Computed values

compound, symmetry, case, functional, remark, result, experimental value
NbCoSi, No. 216, -, PET-OMat-S (machine-learned potential), without LO-TO splitting, top zone-centre optical mode 320 cm-1, -
Sr2ZnSeO6, No. 225, -, MACE-MPA-0+D3(BJ) (machine-learned potential), -, K0 138 GPa, -
TaPtCuAl, No. 216, -, MACE-MPA-0 (machine-learned potential), -, stiffness matrix element C11 197.8 GPa; stiffness matrix element C12 210.2 GPa; stiffness matrix element C44 79.06 GPa, -
Hf3ZrC2N2, Cmmm, -, DFT-r2SCAN, -, ΔHf -1.59 eV/atom, -
In2Al3As2Sb3, No. 160, under biaxial strain of -3% in the (0001) plane, DFT-HSE06, -, lowest zone-center optical phonon frequency (negative if imaginary) 35.30 cm-1, -
hexagonal Mn3Ge, -, -, DFT-r2SCAN, -, "near-Fermi-level density of states (DOS, window half-width ≈ 0.2 eV) 0.725 states/eV per atom; spin polarization near the Fermi level -26.11 %; maximum site-projected spin moment 3.565 μB", "ordered moment 2.2 μB (hexagonal, breathing kagome, for Mn, 10 K, polarized neutron diffraction)"
CoNiZn2, No. 123, -, DFT (LDA), -, lowest zone-center optical phonon frequency (negative if imaginary) 82.85 cm-1, -
SiGe, Pmma, +4.5% biaxial strain in the (010) plane, DFT-r2SCAN, -, volume 22.9 Å³/atom, -